## ordered AgMgInTe0.5Se2.5 (P1)
hybrid DFT (HSE06) results
calculated band gap: 1.2 eV

## copper phosphide (Cu7P) (Fm-3m)
LDA (VWN) results
calculated band gap: 0.0 eV

## CaMg2P2O8 (P-3)
DFT (r2SCAN) results
calculated band gap: 5.7 eV

## Fr5HBr4 (I4/m)
DD-RSH-CAM+SOC results
calculated band gap: 5.2 eV

## strontium silver phosphide (SrAg4P2) (R-3m)
WC results
calculated band gap: 0.0 eV

## Nb4TaW intermetallic (P2/m)
optB88-vdW results
calculated band gap: 0.0 eV

## ordered Ge0.125Si0.875 (Cm), -1.6% (001) biaxial strain
hybrid DFT (HSE06) results
calculated band gap: 0.9 eV

## tantalum gallium phosphide (TaGaP) (P4/nmm)
HSE03 results
calculated band gap: 0.0 eV

## copper silver boride (Cu2AgB) (R3m), in the Pd2AgB lattice
DFT (PBEsol) results
calculated band gap: 0.0 eV

## Pb3CdSn2Se6 (Amm2)
hybrid DFT (HSE06) results
remark: doubtful
calculated band gap: 0.6 eV

## Ga4AlN5 (I-4)
rev-vdW-DF2 results
calculated band gap: 2.2 eV
measured: Al0.2Ga0.8N (alloy, wurtzite, P63mc): band gap = 3.88 eV (film, 295 K, optical transmission)

## BaMgPH (P63mc), -3% biaxial strain in the (0001) plane
hybrid DFT (HSE06) results
calculated band gap: 1.7 eV

## strontium thorium lithium telluride (Sr2ThLi2Te5) (C2/m)
DFT (r2SCAN) results
calculated band gap: 1.2 eV

## BaCaY4O8 (F-43m)
DD-RSH-CAM results
calculated band gap: 6.7 eV

## magnesium sulfide (Mg6S5) (C2/m)
hybrid DFT (HSE06) results
calculated band gap: 1.7 eV

## Cd2MgS2Te (P3m1)
hybrid DFT (HSE06) results
calculated band gap: 1.0 eV

## strontium bismuth sulfide (SrBi2S4) (Cmcm)
hybrid DFT (HSE06) results
calculated band gap: 1.6 eV

## Nb2Pd intermetallic (P4/nmm)
MS-B86bl results
calculated band gap: 0.0 eV

## MoWSi4 (Cmmm)
vdW-DF3-opt1 results
calculated band gap: 0.0 eV

## yttrium zinc carbide (Y2ZnC) (P6_3/mmc)
r²SCAN+SOC results
calculated band gap: 0.0 eV

## hafnium tungsten sulfide (HfW4S10) (C2/m)
hybrid DFT (HSE06) results
calculated band gap: 0.0 eV

## rubidium sodium magnesium oxide (RbNaMgO2) (C2/c)
hybrid DFT (HSE06) results
calculated band gap: 4.3 eV

## barium copper silver oxide (Ba2Cu3AgO4) (C2/m), at 3 GPa
r²SCANh results
calculated band gap: 2.7 eV

## HfSn2S4Se2 (Cm), -2.4% (001) biaxial strain
MS0 results
calculated band gap: 0.7 eV